Simulation summary

Q: What does PET-OMat-S+D3(BJ) (machine-learned potential) give for CuAu-ordered AlGaAs₂?
A: The cell volume per atom is 22.9 Å³ per atom.

Q: What does MACE-MPA-0 (machine-learned potential) give for In (indium) in Im-3m?
A: The cell volume per atom is 27.5 Å³ per atom.
As measured, In (I4/mmm) has a volume of 26.14 Å³/atom (diffraction).

Task: estimate the DFT (PBE) result for CsRbTeBr₆ in F-43m.
Answer: cell volume per atom 39.1 Å³ per atom

Task: estimate the DFT (PBEsol) result for In₄GaAs₅ in R3m.
Answer: cell volume per atom 27.1 Å³ per atom

Task: estimate the DFT (PBEsol) result for ScHf₅ in P-62m.
Answer: cell volume per atom 21.7 Å³ per atom

Task: estimate the PET-OMat-S (machine-learned potential) result for Al6Co2Ni in P-31m.
Answer: cell volume per atom 13.7 Å³ per atom

Q: What does EAM (force field) give for TiAg in P4/nmm?
A: The cell volume per atom is 17.7 Å³ per atom.
In experiments on TiAg (P4/mmm), the volume is 17.17 Å³/atom (diffraction).

Q: What does SevenNet-0 (machine-learned potential) give for anatase hafnium oxide?
A: The cell volume per atom is 14.2 Å³ per atom.
In the lab, HfO2 (P21/c) shows a volume of 11.53 Å³/atom (diffraction).